Q: What does OFR2 give for Ta3Au (space group P4/mmm)?
A: The near-Fermi-level density of states (DOS, window half-width ≈ 0.4 eV) is 0.893 states/eV per atom.

Q: What does PBEsol give for a (10-10)-oriented surface of hexagonal Sc3PtGa5 intermetallic (space group P-62m) (11.4 Å thick film)?
A: The near-Fermi-level density of states (DOS, window half-width ≈ 0.2 eV) is 0.583 states/eV per atom.

Task: estimate the r2SCAN+rVV10 result for cubic VMn2Ga intermetallic (space group Fm-3m) (remark: doubtful).
Answer: near-Fermi-level density of states (DOS, window half-width ≈ 0.4 eV) 0.465 states/eV per atom, electron spin polarization in an energy window around EF 2.77 % and maximum spin magnetic moment on a single atom 3.373 μB
When VMn2Ga (Fm-3m) is measured, the ordered moment is 1.28 μB (for Mn, with roughly 8% anti-site disorder, at 6 K, by neutron diffraction).

Task: estimate the r2SCAN result for orthorhombic Ca2GeO4 (space group Fddd).
Answer: unit-cell parameter a 6.308 Å, cell length b 10.11 Å and c-axis length 12.24 Å

Q: What does HSEsol give for a V_Bi^× center in trigonal CoCuSnBi intermetallic (space group P3m1) (cell size N_atoms = 36)?
A: The near-Fermi-level density of states (DOS, window half-width ≈ 0.4 eV) is 0.450 states/eV per atom.

Q: What does r2SCAN give for a neutral Bi vacancy in Na3Ba3PBi2 (space group P31m) (27-atom cell)?
A: The mean outward displacement of first-shell atoms from the defect site is 0.030 Å and the largest displacement magnitude among host-lattice atoms is 0.045 Å.

Task: estimate the PBEsol result for tetragonal HfTiNbSn intermetallic (space group P4mm).
Answer: stiffness matrix element C13 96.97 GPa, stiffness matrix element C33 190.3 GPa, stiffness matrix element C44 75.00 GPa, ν_VRH 0.317, polycrystalline longitudinal sound velocity 4.565 km s⁻¹ and speed of sound (shear waves, polycrystal) 2.364 km s⁻¹

Task: estimate the r2SCAN result for tetragonal KNaGdTaO5 (space group P4/nmm).
Answer: volume 14.6 Å3/atom

Q: What does r2SCAN give for a Li_Mg^× center in rhombohedral ordered LiMg0.5Zn0.5N (space group R3m) (24-site supercell, all Δμ = 0 relative to the elemental phases)?
A: The E_f is 1.70 eV.

Q: What does HSE06 give for a Mg_Mn center in triclinic manganese tin fluoride (MnSnF6) (space group P-1) (substituted fraction x = 1/4)?
A: The calculated largest Eg near the Fermi energy is 4.096 eV, the calculated energy gap between occupied and unoccupied states is 4.096 eV, the total spin moment per cell is 5 μB and the maximum spin magnetic moment on a single atom is 4.468 μB.

Task: estimate the PBEsol result for a Fe_Rh center in cubic ScHfRhZn intermetallic (space group F-43m) (substituted fraction x = 1/8).
Answer: ΔE_sub 1.26 eV

Q: What does AM05 give for monoclinic CuAg2TaSSe3 (space group Cm) (remark: doubtful: it includes the strain energy of another functional's geometry)?
A: The ΔHf is -0.45 eV atom⁻¹.

Task: estimate the r2SCAN+rVV10+SOC result for tetragonal LaPd5Ag2 intermetallic (space group I4/mmm).
Answer: near-Fermi-level density of states (DOS, window half-width ≈ 0.2 eV) 0.236 states/eV per atom

Task: estimate the OFR2 result for triclinic magnesium titanium bismuth oxide (Mg6Ti11BiO30) (space group P1).
Answer: maximum spin magnetic moment on a single atom 0.188 μB

Task: estimate the PBEsol result for the (10-10) surface of ScZn2 (space group P63/mmc) (4.5 Å film).
Answer: near-Fermi-level density of states (DOS, window half-width ≈ 0.2 eV) 1.127 states/eV per atom

Task: estimate the DD-r2SCANH result for orthorhombic indium aluminum phosphide (In2AlP3) (space group C222).
Answer: calculated largest Eg near the Fermi energy 2.459 eV and calculated energy gap between occupied and unoccupied states 2.459 eV

Task: estimate the r2SCAN result for monoclinic calcium hafnium zirconium nitride (Ca3HfZr2N6) (space group C2/m).
Answer: calculated lowest direct band-gap energy E_dir 1.145 eV

Q: What does PBEsol give for the (010) surface of Cd2ZnWO6 (space group P21/c) (11.0 Å film)?
A: The E_vac − E_CBM is 4.64 eV.

Task: estimate the rMS-RPBEl result for a (001)-oriented surface of orthorhombic BaPtAl2 intermetallic (space group Cmcm) (7.3 Å thick film) (remark: doubtful: it includes the strain energy of another functional's geometry).
Answer: surface energy σ 0.95 J/m^2

Task: estimate the HSE06+D3(BJ) result for a Zr_In center (site 2 of 2) in triclinic InTeH (space group P1) (substituted fraction x = 1/8).
Answer: calculated energy gap between occupied and unoccupied states 0.690 eV, total spin moment per cell 1 μB and maximum spin magnetic moment on a single atom 0.455 μB

Q: What does LDA give for trigonal thallium manganese aluminum fluoride (TlMnAlF6) (space group P312)?
A: The maximum spin magnetic moment on a single atom is 4.856 μB.

Q: What does LDA give for a Si_In center in monoclinic ordered In0.2Al0.8P (space group Cm) (substituted fraction x = 1/5) (remark: doubtful: it includes the strain energy of another functional's geometry)?
A: The ΔE_sub is 0.81 eV.

Task: estimate the HSE06 result for rhombohedral MgPb3S2Se2 (10-10) (space group R-3m) (3.6 Å thick film).
Answer: surface energy σ 0.39 J/m^2

Task: estimate the HSE06 result for MAX-phase Hf2AlC (11-20) (4.9 Å thick film).
Answer: work function φ 3.60 eV